First-principles data

Task: estimate the HSE result for CaBaAs2 (P-62m).
Answer: calculated Eg^dir 0.98 eV and calculated fundamental gap including spin–orbit effects 0.49 eV

Q: What does HSE give for Sr5Si2As6 (Pbam)?
A: The calculated Eg^dir is 0.34 eV, the calculated fundamental gap including spin–orbit effects is 0.21 eV and the calculated SOC-corrected minimum direct gap is 0.29 eV.

Task: estimate the r²SCAN+U result for NiPbSr2O5 (Cmc21).
Answer: calculated Eg^dir 0.86 eV and calculated fundamental gap including spin–orbit effects 0.86 eV

Q: What does HSE give for SnZnCs2 (Cmcm)?
A: The calculated Eg^dir is 1.06 eV, the calculated fundamental gap including spin–orbit effects is 1.07 eV and the calculated SOC-corrected minimum direct gap is 1.07 eV.

Q: What does HSE give for NpAgBr5 (C2/c)?
A: The calculated Eg^dir is 2.39 eV.

Q: What does HSE give for ZnBa2TeO6 (R-3m)?
A: The calculated Eg^dir is 3.90 eV, the calculated fundamental gap including spin–orbit effects is 3.85 eV and the calculated SOC-corrected minimum direct gap is 3.89 eV.
When ZnBa2TeO6 (R-3m) is measured, the band gap is 3.52 eV (12-layer polytype, powder, UV-visible absorption).

Q: What does HSE give for Hg2(CN2)Cl2 (P21/c)?
A: The calculated Eg^dir is 3.08 eV, the calculated fundamental gap including spin–orbit effects is 3.08 eV and the calculated SOC-corrected minimum direct gap is 3.08 eV.

Task: estimate the r²SCAN+U+rVV10 result for double perovskite FeAgCs2Br6.
Answer: calculated Eg^dir 0.76 eV